Simulation summary

| Compound | System | Theory | Volume [Å³/atom] | experimental value |
|---|---|---|---|---|
| FeB-type hafnium monosilicide | +2% strain applied along the [100] axis | MACE-MPA-0 (machine-learned potential) | 17.2 | unstrained HfSi (Pnma): volume = 16.97 Å³/atom (diffraction) |